{"formula": "rhombohedral Al6C3N2", "sg": "R-3m", "case": "S at the N position, 1 of 6 replaced", "xc": "SCAN", "remark": "doubtful: the moment doesn't fit the electron count, so bands are partly filled on this k-mesh", "net spin moment of the cell [μB]": 0.625, "largest spin moment on one atom [μB]": 0.012}
{"formula": "MgCdZn2Te4", "sg": "Cm", "case": "(010) surface, 8.8 Å film", "xc": "LDA", "ionization potential [eV]": 5.58}
{"formula": "tetragonal GaInN4Sc2", "sg": "I4/mmm", "case": "Co at the Ga position, 1 of 4 replaced", "xc": "PBE", "lattice constant a [Å]": 4.535, "lattice constant c [Å]": 8.925, "mean distance from the doped site to its 6 nearest neighbours [Å]": 2.124, "change in volume per atom [%]": -0.316}
{"formula": "triclinic GeO7ScSiY", "sg": "P1", "xc": "PBE", "density [g/cm³]": 4.030, "mean distance to the nearest neighbour [Å]": 1.781, "lattice constant a [Å]": 4.840, "lattice constant b [Å]": 5.555, "lattice constant c [Å]": 5.616, "mean distance from Y to its 6 nearest neighbours [Å]": 2.300}
{"formula": "rhombohedral CoNi3Si4", "sg": "R3", "case": "C at the Si position (next to 1 Co, 6 Ni and 6 Si), 1 of 16 replaced", "xc": "r²SCAN", "substitution energy [eV]": 3.91}
{"formula": "trigonal LiNbO3 (11-20) surface", "case": "t_film = 5.1 Å", "xc": "PBE", "ionization potential [eV]": 6.40}
{"formula": "rhombohedral ordered AlTe0.5Se0.5", "sg": "R3m", "case": "two-dimensional (2D) nanosheet, 3 ML", "xc": "r2SCAN+rVV10", "remark": "doubtful", "electron affinity [eV]": 3.77}
{"formula": "cubic Si2Sr", "sg": "P4332", "case": "As at the Si position, 1 of 16 replaced", "xc": "r²SCAN", "lattice constant a [Å]": 6.566, "mean distance from the doped site to its 3 nearest neighbours [Å]": 2.519, "change in volume per atom [%]": 1.052}
{"formula": "tetragonal As2EuNi2", "sg": "I4/mmm", "observed": "a = 4.114, c = 10.091 Å (tetragonal ThCr2Si2-type, single crystal, 300 K, diffraction)", "xc": "PBE", "lattice constant a [Å]": 4.109, "lattice constant c [Å]": 10.14}
{"formula": "YBr3", "sg": "C2/m", "case": "sheet, 1 layer", "xc": "PBE+D3(BJ)", "electron effective mass [m_e]": 1.20}
{"formula": "hexagonal MoNbS4", "sg": "P-6m2", "case": "W at the Nb position, (0001)-oriented, in-plane biaxial strain of +3%, 1 of 4 sites doped", "xc": "r2SCAN+D3(BJ)+SOC", "density of states within about 0.4 eV of the Fermi level [states/eV per atom]": 0.260}
{"formula": "orthorhombic AlAs3BIn (100) surface", "sg": "Imm2", "case": "t_film = 9.6 Å", "xc": "HSE06", "remark": "doubtful", "work function [eV]": 4.58}
{"formula": "hexagonal InS", "sg": "P63/mmc", "case": "two-dimensional (2D) nanosheet, 1 monolayer", "xc": "PBE+D3(BJ)", "mean distance to the nearest neighbour [Å]": 2.533, "height between the outermost atoms [Å]": 5.190, "lattice constant a [Å]": 3.867}
{"formula": "orthorhombic Cd2O4Sn (010) surface", "case": "t_film = 5.0 Å", "xc": "LDA", "ionization potential [eV]": 5.95}
{"formula": "cubic Co7Ge6Hf4", "sg": "Im-3m", "case": "neutral antisite Hf on the Co sublattice (6-fold site), pure-element reservoirs, 34-atom supercell", "xc": "PET-OMat-S (machine-learned potential)", "formation energy [eV]": 1.31}
{"formula": "cubic Fe", "sg": "Fm-3m", "observed": "Fe (Im-3m): volume 11.78 Å³/atom (298 K, diffraction)", "xc": "PBEsol", "remark": "doubtful", "volume [Å³/atom]": 9.8}
{"formula": "monoclinic PtS2Se2Sn", "sg": "C2/m", "case": "two-dimensional (2D) nanosheet, 1 monolayer", "xc": "r2SCAN+rVV10+SOC", "electron effective mass [m_e]": 0.53}
{"formula": "BiSbSeTe2", "case": "two-dimensional (2D) nanosheet", "xc": "r²SCAN", "formation energy [eV/atom]": -0.21}
{"formula": "rhombohedral ordered Sn0.5Ge0.25Si0.25", "sg": "R3m", "case": "In at the Sn position (next to 1 Si and 3 Sn), 1 of 14 replaced", "xc": "PBE", "lattice constant a [Å]": 4.278, "lattice constant c [Å]": 21.93, "mean distance from the doped site to its 4 nearest neighbours [Å]": 2.727, "change in volume per atom [%]": -0.659}
{"formula": "tetragonal Al2GaInN4 (100) surface", "sg": "I-4", "case": "t_film = 4.5 Å", "xc": "LDA", "ionization potential [eV]": 4.53}
{"formula": "monoclinic Mn3NiTe4", "sg": "P2/m", "xc": "SevenNet-0 (machine-learned potential)", "formation energy [eV/atom]": -0.13}
{"formula": "SnSi2CGe2", "sg": "P3m1", "case": "Bi substituting for Sn, 1 in 4", "xc": "PBE0", "calculated gap between filled and empty levels [eV]": 0.000}
{"formula": "MoSTe", "sg": "Cm", "case": "sheet, 2 layers", "xc": "PBE+D3(BJ)", "ionization potential [eV]": 4.95}
{"formula": "tetragonal Cd2HgSeTe2", "sg": "I-4m2", "xc": "MACE-MPA-0 (machine-learned potential)", "formation energy [eV/atom]": -0.43}
{"formula": "monoclinic ordered PdGe0.25Si0.75", "sg": "Pm", "xc": "r²SCAN", "calculated band gap [eV]": 0.00}
{"formula": "tetragonal ordered InSb0.25As0.75", "sg": "P-42m", "case": "biaxially strained by +3% in the (001) plane", "xc": "PBEsol", "lattice constant a [Å]": 6.370, "lattice constant c [Å]": 6.003}
{"formula": "orthorhombic MoPt2Si3", "sg": "Pmc21", "case": "As at the Si position (next to 1 Mo, 5 Pt and 2 Si), 1 of 12 replaced", "xc": "LAK", "density of states within about 0.4 eV of the Fermi level [states/eV per atom]": 0.211}
{"formula": "HfNiGeSi", "sg": "Pmn21", "case": "(100) surface, 5.8 Å film", "xc": "PBEsol", "mean distance to the nearest neighbour [Å]": 2.455, "distance between the film's outermost nuclei [Å]": 4.386, "shortest distance between two atoms [Å]": 2.289}
{"formula": "ordered In0.5Ga0.5S", "case": "two-dimensional (2D) nanosheet", "xc": "PBEsol+D3", "remark": "doubtful", "electron affinity [eV]": 4.32}
{"formula": "TiNiSi", "sg": "F-43m", "xc": "MACE-MPA-0+D3(BJ) (machine-learned potential)", "shear modulus (Hill average) [GPa]": 75.45, "Young's modulus (Hill average) [GPa]": 195.6, "elastic constant C11 [GPa]": 243.0, "elastic constant C12 [GPa]": 118.3, "elastic constant C44 [GPa]": 85.72}
{"formula": "BN", "sg": "Fmm2", "case": "neutral H interstitial, under +0.75% of biaxial strain in the (010) plane, 24-atom cell, B-rich", "xc": "rev-vdW-DF2", "formation energy [eV]": 3.10}
{"formula": "HfSnSe2Te2", "sg": "Pm", "xc": "rev-vdW-DF2", "density of states within about 0.2 eV of the Fermi level [states/eV per atom]": 0.282}